GGA-PBEsol predicts that cubic SnPdMgLi (F-43m) has a theoretical E_gap of 0.00 eV.
DFT-LDA gives WRu (Pm-3m) (on the lattice of TiRu) (remark: doubtful) a net magnetic moment μ of 0.00 μ_B/atom.
r²SCAN gives rhombohedral TlLaSe2 (R-3m) a reciprocal of the direction-averaged inverse hole effective mass of 0.361 m_0, a Voigt–Reuss–Hill shear modulus of 20.47 GPa, a polycrystalline Young's modulus (Hill) of 52.12 GPa, a c11 of 70.00 GPa and a c12 of 22.79 GPa.
optPBE-vdW predicts that Sc2RhZn (Fm-3m) has a near-Fermi-level density of states (DOS, window half-width ≈ 0.2 eV) of 0.643 states/eV per atom and a Fermi-surface average of vF of 5.086 10⁵ m/s.
PET-OMat-S+D3(BJ) (machine-learned potential) gives rhombohedral HgCd2Be2Se5 (R3m) a ΔEf of -0.43 eV atom⁻¹.
HSE predicts that tetragonal Cs2SI4 (I4/mmm) has a calculated density of 3.583 g/cm³, a ⟨dNN⟩ of 3.071 Å, a lattice parameter a of 8.451 Å, a c-axis lattice parameter of 10.45 Å and a ⟨d⟩ from the S site to its 4 NNs of 2.707 Å.
r²SCAN gives orthorhombic IrHf2Si2 (Immm) (remark: without LO-TO splitting) a highest phonon wavenumber at q = 0 (without LO–TO splitting) of 464 1/cm.
r²SCAN gives triclinic Sn3As2Se5S (P1) an average volume per atom of 28.1 Å3/atom.
DFT-LDA gives trigonal Zr3HfSSe7 (P3m1) an average volume per atom of 22.9 Å3/atom.
rVV10 predicts that In2Ga2Te3Se3 (Cm) (remark: doubtful: the gap is so narrow that the bands may be crossed or inverted) has a theoretical E_gap of 0.02 eV.
DFT-LDA predicts that orthorhombic MgSr2P2 (Cmc2_1) (remark: doubtful: it includes the strain energy of another functional's geometry) has a ΔEf of -1.09 eV atom⁻¹.
DFT-LDA gives trigonal Co2LaMgP2 (P-3m1) a ΔEf of -0.89 eV atom⁻¹.
PET-OMat-S (machine-learned potential) gives tetragonal Rh2MoMg (P4/mmm) a Voigt–Reuss–Hill shear modulus of 84.24 GPa, a polycrystalline Young's modulus (Hill) of 215.5 GPa, a c11 of 306.6 GPa, a c12 of 78.02 GPa, a c13 of 126.3 GPa and a c33 of 200.7 GPa.
r²SCAN predicts that tetragonal PtSr2H4 (I4/mmm) (-2% (001) biaxial strain) has an average volume per atom of 14.2 Å3/atom.
r2SCAN+SOC gives CrMo3Ru2 (R-3m) (remark: doubtful) a near-Fermi-level density of states (DOS, window half-width ≈ 0.2 eV) of 0.631 states/eV per atom.
PET-OMAD-S (machine-learned potential) gives rhombohedral SnSrSe2 (R-3m) an average volume per atom of 28.5 Å3/atom.
r2SCAN+D3(BJ) gives tetragonal SnTi4GeAs2Te4 (I-42m) a near-Fermi-level density of states (DOS, window half-width ≈ 0.4 eV) of 0.492 states/eV per atom and a maximum phonon frequency at Γ (simulation cell) of 272.9 1/cm.
WC gives trigonal Zn3CdSe3Te (P3m1) (constrained to the MgZn3Se3Te lattice) a theoretical direct gap Eg,dir of 0.424 eV.
DFT-LDA predicts that InAlSe2 (I4/mcm) has a c33 of 97.93 GPa, a c44 of 26.40 GPa, a maximum phonon frequency at Γ (simulation cell) of 430.0 1/cm, an isotropic Poisson ratio (VRH) of 0.221, a longitudinal sound velocity vl (polycrystalline) of 3.809 km/s and a vt (polycrystal) of 2.280 km/s.
WC gives tetragonal AlCuNi2 (P4/mmm) a ΔEf of -0.41 eV atom⁻¹. Measurements on AlCuNi2 (alloy, Pm-3m) find a formation enthalpy of -155.6 kJ/mol (high-temperature direct reaction calorimetry).
HSE gives tetragonal ZnRh3 (P4/mmm) a ΔEf of -0.20 eV atom⁻¹.
HSE predicts that NbRuAl2 (P4/mmm) (remark: without LO-TO splitting) has a highest phonon wavenumber at q = 0 (without LO–TO splitting) of 402 1/cm.
PBEsol+DMFT predicts that tetragonal Zn3Au2Rh (P4/mmm) has a largest paramagnetic-state d-shell local moment at long times of 0.035 μB, a maximum equal-time d-shell moment of 1.036 μB and a quasiparticle mass enhancement of 1.036.
optPBE-vdW gives trigonal GaLaSi2 (P-3m1) a near-Fermi-level density of states (DOS, window half-width ≈ 0.2 eV) of 0.456 states/eV per atom.
r²SCAN gives tetragonal Pt2Ru4MoTa (I4/mmm) a ΔEf of -0.34 eV atom⁻¹.
optB88-vdW gives orthorhombic AuSbS2 (Pnma) a theoretical direct gap Eg,dir of 0.770 eV.
r²SCAN gives infinite-layer CuSrO2 (P4/mmm) (+2.25% [100] uniaxial strain) a near-Fermi-level density of states (DOS, window half-width ≈ 0.2 eV) of 0.177 states/eV per atom, a Fermi-surface average of vF of 6.822 10⁵ m/s, a strain-induced change in total energy of 4.034 meV atom⁻¹ and a uniaxial stress (tension positive) of 4.245 GPa.
r²SCAN gives tetragonal Ga2NiRhSr (I-4m2) a ΔEf of -0.57 eV atom⁻¹.
HISS+SOC predicts that rhombohedral SnPt3Ca2 (R-3m) has a theoretical E_gap of 0.00 eV.
AM05 predicts that InGaAl2N4 (C2/m) has a theoretical direct gap Eg,dir of 2.152 eV.
r²SCAN predicts that orthorhombic CrMn2Mo6W3 (Imm2) has a ΔEf of 0.18 eV atom⁻¹.
BLYP+D3(BJ)+SOC gives cubic IrCdNaH6 (F-43m) a ΔEf of -0.19 eV atom⁻¹.